Computed values

Crystal & Symmetry & Case & Method & Long-wavelength refractive index (IPA) & Zero-frequency birefringence at the independent-particle level & lab value \\
\hline
AuMg$_{2}$O$_{6}$Ta & P2$_{1}$/m, No. 11 & gap: HSE06, wavelength: 589, thickness: 500 & r2SCAN with independent particles and HSE06's gap, at long wavelengths & 2.21 & 0.239 & - \\
TiO(SO$_{4}$) (titanyl sulfate) & Pnma, No. 62 & gap: HSE06, wavelength: 589, thickness: 500 & r2SCAN with independent particles and HSE06's gap, at long wavelengths & 1.84 & 0.121 & - \\
BiCuP$_{2}$Se$_{6}$ & R-3, No. 148 & gap: HSE06, wavelength: 589, thickness: 500 & r2SCAN+rVV10 with independent particles and HSE06's gap, at long wavelengths & 3.043 & 0.479 & - \\
cubic antiperovskite NSbSr$_{3}$ & - & gap: G0W0, wavelength: 193, thickness: 500 & r2SCAN with independent particles and G0W0's gap, at long wavelengths & 2.70 & 0.000 & - \\
double perovskite MnNiO$_{6}$Sc$_{2}$ & - & gap: G0W0, wavelength: 413, thickness: 200 & r2SCAN+U with independent particles and G0W0's gap, at long wavelengths & 2.39 & 0.079 & - \\
AlIn$_{2}$N$_{3}$ & Cmc2$_{1}$, No. 36 & gap: G0W0, wavelength: 589, thickness: 500 & r2SCAN with independent particles and G0W0's gap, at long wavelengths & 2.32 & 0.009 & - \\
Sr2MgWO6 & I4/m & gap: HSE06, wavelength: 532, thickness: 500 & r2SCAN with independent particles and HSE06's gap, at long wavelengths & 2.03 & 0.007 & - \\
KZrSnF7 & Pmna & gap: G0W0, wavelength: 589, thickness: 500 & r2SCAN with independent particles and G0W0's gap, at long wavelengths & 1.54 & 0.014 & - \\
pseudobrookite-type cobalt dititanate & - & gap: HSE06, wavelength: 589, thickness: 500 & r2SCAN+U with independent particles and HSE06's gap, at long wavelengths & 2.21 & 0.116 & - \\
mullite-type Bi$_{2}$Ga$_{4}$O$_{9}$ & - & gap: own, wavelength: 580, thickness: 500 & r2SCAN with independent particles and r2SCANh's gap, at long wavelengths & 2.023 & 0.029 & refractive index 2.089 (at 580 nm, least principal value, prism method) \\
MgNi4O8 & R-3m & gap: HSE06, wavelength: 496, thickness: 200 & r2SCAN+U with independent particles and HSE06's gap, at long wavelengths & 2.57 & 0.438 & - \\
Ca$_{2}$Ge (dicalcium germanide) & Pnma, No. 62 & gap: own, wavelength: 589, thickness: 500 & r2SCAN with independent particles and r2SCAN+rVV10's gap, at long wavelengths & 3.67 & 0.128 & - \\
Tl2CdGeTe4 & I-42m & gap: HSE06, wavelength: 589, thickness: 500 & r2SCAN with independent particles and HSE06's gap, at long wavelengths & 3.279 & 0.101 & - \\
TbS2 & P21/c & gap: HSE06, wavelength: 633, thickness: 500 & r2SCAN+rVV10 with independent particles and HSE06's gap, at long wavelengths & 2.91 & 0.484 & - \\
SrCaYBiO6 & P-1 & gap: own, wavelength: 589, thickness: 500 & r2SCAN with independent particles and r2SCAN's gap, at long wavelengths & 2.07 & 0.025 & - \\
Cl$_{6}$Mn$_{2}$Pb & P-31m, No. 162 & gap: HSE06, wavelength: 589, thickness: 500 & r2SCAN+U+rVV10 with independent particles and HSE06's gap, at long wavelengths & 1.93 & 0.002 & - \\
O$_{14}$Sr$_{5}$W$_{3}$ & Cc, No. 9 & gap: HSE06, wavelength: 532, thickness: 500 & r2SCAN with independent particles and HSE06's gap, at long wavelengths & 2.03 & 0.064 & - \\
Cu$_{3}$Fe$_{4}$NdO$_{12}$ & Im-3, No. 204 & gap: HSE06, wavelength: 589, thickness: 50 & r2SCAN+U with independent particles and HSE06's gap, at long wavelengths & 2.84 & 0.000 & - \\
AsSe2 & C2 & gap: own, wavelength: 589, thickness: 500 & r2SCAN with independent particles and r2SCANh's gap, at long wavelengths & 2.785 & 0.476 & - \\
BiCuP$_{2}$Te$_{6}$ & R-3, No. 148 & gap: HSE06, wavelength: 589, thickness: 500 & r2SCAN+rVV10 with independent particles and HSE06's gap, at long wavelengths & 3.779 & 0.628 & - \\
Pr$_{2}$O$_{2}$Te (praseodymium oxytelluride) & I4/mmm, No. 139 & gap: HSE06, wavelength: 589, thickness: 500 & r2SCAN with independent particles and HSE06's gap, at long wavelengths & 2.48 & 0.187 & - \\
Al$_{3}$As$_{2}$CuSe$_{2}$ & P-4m2, No. 115 & gap: HSE06, wavelength: 1550, thickness: 500 & r2SCAN with independent particles and HSE06's gap, at long wavelengths & 2.66 & 0.039 & - \\
TiV2O4 & Fd-3m & gap: HSE06, wavelength: 589, thickness: 30 & r2SCAN+U with independent particles and HSE06's gap, at long wavelengths & 2.48 & 0.011 & - \\
wurtzite zinc sulfide & P6$_{3}$mc, No. 186 & gap: G0W0, wavelength: 589, thickness: 500 & r2SCAN with independent particles and G0W0's gap, at long wavelengths & 2.24 & 0.015 & ZnS (wurtzite, P63mc): size of the birefringence 0.004 (single crystal, at 1400 nm); ZnS (zincblende, F-43m): refractive index 2.4 (300 K) \\
BCo$_{3}$O$_{5}$ & Pbam, No. 55 & gap: own, wavelength: 432, thickness: 500 & r2SCAN+U with independent particles and r2SCAN+U's gap, at long wavelengths & 2.32 & 0.146 & - \\
MgTe$_{5}$Zn$_{4}$ & I-4, No. 82 & gap: own, wavelength: 1550, thickness: 500 & r2SCAN with independent particles and HSEsol's gap, at long wavelengths & 2.649 & 0.001 & - \\
Ba3MgTa2O9 & P-3m1 & gap: HSE06, wavelength: 589, thickness: 500 & r2SCAN with independent particles and HSE06's gap, at long wavelengths & 2.034 & 0.017 & - \\
Mg$_{3}$NiO$_{4}$ & Pm-3m, No. 221 & gap: G0W0, wavelength: 248, thickness: 500 & r2SCAN with independent particles and G0W0's gap, at long wavelengths & 1.87 & 0.000 & - \\
CaFeO2 & P-421m & gap: own, wavelength: 589, thickness: 500 & r2SCAN+U with independent particles and r2SCAN+U's gap, at long wavelengths & 2.14 & 0.091 & - \\
SiS$_{2}$ (silicon disulfide) & Fdd2, No. 43 & gap: HSE06, wavelength: 589, thickness: 500 & r2SCAN with independent particles and HSE06's gap, at long wavelengths & 2.20 & 0.054 & - \\
NiV2O4(SO3)2 & P-1 & gap: own, wavelength: 564, thickness: 200 & r2SCAN+U with independent particles and r2SCAN+U's gap, at long wavelengths & 2.37 & 0.335 & - \\
GaGeO$_{3}$ & P-31m, No. 162 & gap: HSE06, wavelength: 220, thickness: 500 & r2SCAN with independent particles and HSE06's gap, at long wavelengths & 1.87 & 0.045 & - \\